Calculated properties

PBE gives triclinic Hf1 S2 Se2 Sn1 in P1 an excess enthalpy over a mechanical mixture of Pc HfSnS₄ and Pc HfSnSe₄ of 15.16 meV/atom.

r²SCANh gives the (010) surface of TaVO5 in P21/m (5.6 Å film) an ionization potential (IP) of 7.78 eV.

PBE+D3(BJ) predicts that monoclinic Al4 As2 Ga2 P1 Sb3 in Pm has a cell volume per atom of 25.3 Å³ per atom.

PBEsol gives an Al_Hg center in defect chalcopyrite HgIn₂Se₄ (site fraction 1/5) a unit-cell edge length a of 5.818 angstrom, a unit-cell edge length c of 11.63 angstrom, an avg. dopant–NN distance (4 neighbors) of 2.426 angstrom and a ΔV/V (per-atom volumes) of -0.062 %.

PBEsol predicts that cubic Ga1 Mg1 Ni2 in Fm3̄m has a heat of formation of -0.34 eV/atom.

PBEsol predicts that the (112̄0) facet of trigonal Al1 N2 Y1 in P3m1 (6.9-Å-thick slab) has a computed band gap of 1.87 eV.

HSE06+D3(BJ) predicts that tetragonal Mo1 O6 Sr2 Zn1 in I4/m has a computed maximum gap around the Fermi energy of 3.645 eV and a computed energy separation between the highest filled and lowest empty states of 3.645 eV. Experimentally, Mo1 O6 Sr2 Zn1 (I4/m) has a band gap of 2.7 eV (powder, diffuse reflectance).

PBE gives the (100) surface of Ru2CSi in P21 (8.8 Å film) an average DOS within approximately ±0.2 eV of the Fermi level of 0.524 states/eV per atom.

PBE predicts that the (0 0 1) facet of tetragonal Au2 Sc1 in I4/mmm (8.8-Å-thick slab) has a mean distance to the closest neighbouring atom of 2.906 angstrom, a geometric slab thickness excluding atomic radii of 7.356 angstrom and a shortest interatomic distance d_min of 2.893 angstrom.

PET-OMat-S (machine-learned potential) predicts that a Zn_Si center in orthorhombic Ge1 Si1 Ti2 in Pmmm (site fraction 1/8) has an energy of substitution of 0.50 eV.

PBE gives V substituting for Ta in TaCrMoC3 in P3m1 (under +1% of biaxial strain in the (0001) plane, 11.1% V) a unit-cell edge length a of 3.124 angstrom, a unit-cell edge length c of 7.259 angstrom, an avg. dopant–NN distance (6 neighbors) of 2.163 angstrom and a ΔV/V (per-atom volumes) of -0.315 %.

PBEsol+D3 predicts that a two-dimensional structure of monoclinic InSe (3 layers thick) has a conduction band minimum below the vacuum level of 4.21 eV. In experiments on InSe (layered, R3m), the electron affinity is 4.45 eV (few layers).

PW91 predicts that an In_Ti center (site 2 of 3) in trigonal C2 Si1 Ti1 in P3m1 (site fraction 1/9) (remark: doubtful: it includes the strain energy of another functional's geometry) has an energy of substitution of 3.62 eV.

LDA predicts that the (112̄0) facet of hexagonal Ag1 Co1 in P6̄m2 (8.0-Å-thick slab) has a magnetic moment of 0.82 μ_B/atom.

PBE predicts that the (1 1 0) facet of cubic Cr3 Si1 in Fm3̄m (8.0-Å-thick slab) (remark: doubtful) has a magnetic moment of 0.51 μ_B/atom.

PBE gives orthorhombic Pd1 Si2 Ti1 in Pmc2₁ an average DOS within approximately ±0.2 eV of the Fermi level of 0.426 states/eV per atom.

PBE+D3(BJ) gives LiCl in R-3m (under +1% of biaxial strain in the (111) plane) a computed maximum gap around the Fermi energy of 6.413 eV and a computed energy separation between the highest filled and lowest empty states of 6.413 eV. As measured, unstrained LiCl (Fm-3m) has a band gap of 9.4 eV.

PBEsol predicts that hexagonal Nb1 P3 Ta2 in P6̄2m has a cell volume per atom of 15.5 Å³ per atom.

HSE06@PBE predicts that a two-dimensional structure of rhombohedral Cl2 Zn1 in R3̄m (1 layer thick) has an ionization potential (IP) of 8.89 eV.

HSE06+D3(BJ) predicts that the (010) surface of In3Al2As4Sb in Cm (6.4 Å film) has a conduction band minimum below the vacuum level of 4.56 eV.

r²SCAN predicts that tetragonal Ge1 O4 Sn1 in I4̄m2 has a cell volume per atom of 12.0 Å³ per atom.

revPBE predicts that the (0 1 0) facet of orthorhombic Cd1 O3 Zn2 in Imm2 (20.4-Å-thick slab) has a computed band gap of 0.57 eV.

rSCAN predicts that a neutral Asᵢ center in monoclinic As1 B6 Ga1 in C2 (supercell size: 32 atoms) has an average DOS within approximately ±0.4 eV of the Fermi level of 0.127 states/eV per atom.

MACE-MPA-0 (machine-learned potential) predicts that orthorhombic O4 Ti1 W1 in Pmn2₁ (remark: doubtful: it relaxed to a cell whose proportions differ from the given one's by over 8%) has a lowest zone-centre optic mode frequency (negative when imaginary) of -167.5 1/cm.

PBEsol predicts that the (1 0 0) facet of monoclinic Au1 I3 Rb1 in C2/m (11.7-Å-thick slab) has a conduction band minimum below the vacuum level of 4.38 eV.

r²SCAN predicts that a thin (010)-oriented layer of In2 Pd1 (thickness ≈ 7 Å, indexed as {100} in the underlying tetragonal cell) (remark: doubtful) has an average DOS within approximately ±0.2 eV of the Fermi level of 0.321 states/eV per atom.

PBE+D3(BJ) predicts that an In_Sn center in trigonal Nb1 S4 Sn1 in P3̄m1 (site fraction 1/4) has an energy of substitution of 0.49 eV.

r²SCAN gives a Zn_Ga center in cubic Al1 Ga1 Nb6 in Pm3̄ (site fraction 1/4) a unit-cell edge length a of 5.165 angstrom, an avg. dopant–NN distance (12 neighbors) of 2.898 angstrom and a ΔV/V (per-atom volumes) of -0.060 %.

PBE gives a (11-20) film of Bi (about 12 Å thick) (remark: doubtful) an average DOS within approximately ±0.2 eV of the Fermi level of 0.118 states/eV per atom.

HSE06 gives rhombohedral Cd1 S2 Zn1 in R3m a computed band gap of 2.49 eV.

HSE06@PBE predicts that a sheet of InGaSSe in P3m1 (2 layers) (remark: doubtful) has an ionization potential (IP) of 6.32 eV.

PBE gives the (112̄0) facet of trigonal Al1 In1 N3 Y1 in P3m1 (4.8-Å-thick slab) an ionization potential (IP) of 3.53 eV.